First-principles data

Within HSE, CdIn4Sb4S (No. 160) (remark: doubtful: it includes the strain energy of another functional's geometry) is found to have a heat of formation of -0.3 eV atom⁻¹.

CuV2Se4 (No. 12) was studied in GGA-PBEsol, where its N(E) within ~0.2 eV of EF equals 0.705 states/eV per atom.

CsTlSe (No. 129) was studied in GGA-PBEsol (remark: doubtful), where its harmonic mean of the directional hole effective masses equals 1.219 mₑ.

SrB2O3F2 (No. 157) was studied in WC, where its atomic volume equals 10 A^3/atom.

MoTi3NiSi7 (Pmm2) (on the lattice of MoCo3NiSi7) was studied in GGA-PBEsol, where its N(E) within ~0.4 eV of EF equals 0.491 states/eV per atom.

V4CdO10 (No. 38) (uniaxially strained by +1.5% along [001]) was studied in GGA-PBEsol, where its atomic volume equals 15 A^3/atom.

Zn2HgS2Te (No. 119) (under an applied pressure of 6 GPa) was studied in r²SCAN, where its calculated minimum vertical band gap equals 0.994 eV.

Ca2SO (No. 51) was studied in GGA-PBEsol, where its heat of formation equals -2.3 eV atom⁻¹.

Within HSE, Cu2HgSiSeTe3 (No. 9) (remark: doubtful: it includes the strain energy of another functional's geometry) is found to have an energy per atom referenced to the Cm-ordered phase with 67% unlike pairs of 113.6 meV/atom.

VCo4Al3 (P4/mmm) was studied in r²SCAN, where its a equals 2.823 angstrom, its unit-cell parameter c equals 11.58 angstrom, its calculated density equals 6.617 g/cm3 and its nearest-neighbor distance averaged over all atoms equals 2.458 angstrom.

Ge2SnTe4 (C2/m) (-2.4% biaxial strain in the (001) plane) was studied in DFT-LDA, where its N(E) within ~0.2 eV of EF equals 0.408 states/eV per atom.

ordered WTe0.75Se1.25 (No. 8) was studied in r²SCAN+D3(BJ), where its harmonic mean of the directional hole effective masses equals 0.983 mₑ.

LiVIrAl (No. 216) was studied in GGA-PBEsol, where its GH equals 98.74 GPa, its isotropic Young's modulus in the Voigt–Reuss–Hill (VRH) scheme equals 249.7 GPa, its c11 equals 258.2 GPa, its c12 equals 135.9 GPa, its c44 equals 136.1 GPa and its ν (Hill average) equals 0.264.

Within vdW-DF2, La3AuN3 (P4/mmm) is found to have a N(E) within ~0.2 eV of EF of 0.313 states/eV per atom, a GH of 54.98 GPa, an isotropic Young's modulus in the Voigt–Reuss–Hill (VRH) scheme of 140.3 GPa, a c11 of 172.1 GPa, a c12 of 60.17 GPa and a c13 of 65.04 GPa.

Within DFT-LDA, Mn3WO6 (No. 148) (uniaxially strained by -1.5% along [11-20]) (remark: not the ground state) is found to have a largest local magnetic moment (spin contribution) of 4.257 Bohr magnetons. Measurements on unstrained Mn3WO6 (Ni3TeO6-type, R3) find an ordered moment of 4.4 μB (for Mn, 5 K, neutron powder diffraction).

Within GW (G₀W₀@PBEsol), rutile SnO2 is found to have a calculated minimum vertical band gap of 2.428 eV. Experiment gives it a band gap of 3.5 eV (rutile).

ZrFeCo4 (No. 216) (under biaxial strain of -3.6% in the (001) plane, other dimensions fixed) was studied in CHGNet 0.3.0 (machine-learned potential), where its total energy per atom referenced to zero strain equals 36.47 meV/atom and its mean biaxial stress (tension positive) equals -14.41 GPa.

PtIn2GeO6 (R3) (+3.6% uniaxial strain along [0001]) was studied in HSE, where its atomic volume equals 12 A^3/atom.

Within GGA-PBEsol, Sr2ZnF6 (No. 139) is found to have an onset of the high-absorption region (α ≥ 10/μm) of 6.032 eV, a reflectance at 589 nm of 5.377 %, an index of refraction at 589 nm of 1.604, an extinction coefficient at 589 nm of 0.000, an index of refraction at 193 nm of 1.834 and an extinction coefficient at 193 nm of 0.163.

Within GW (G₀W₀@HSE06), ZrSeTe (No. 24) is found to have a calculated electronic band gap of 2.3 eV.

Within HSE06+D3(BJ), B4N2PAs (Pmm2) is found to have a calculated electronic band gap of 0.8 eV.

B2 SnTe was studied in WC, where its atomic volume equals 28 A^3/atom. Experimentally, SnTe (Fm-3m) has a volume of 31.55 Å³/atom (diffraction).

PuSn2 (Cmmm) was studied in GGA-PBEsol (remark: doubtful), where its heat of formation equals -0.4 eV atom⁻¹.

CsNaTlBi (R3m) was studied in GGA-PBEsol, where its calculated minimum vertical band gap equals 0.830 eV.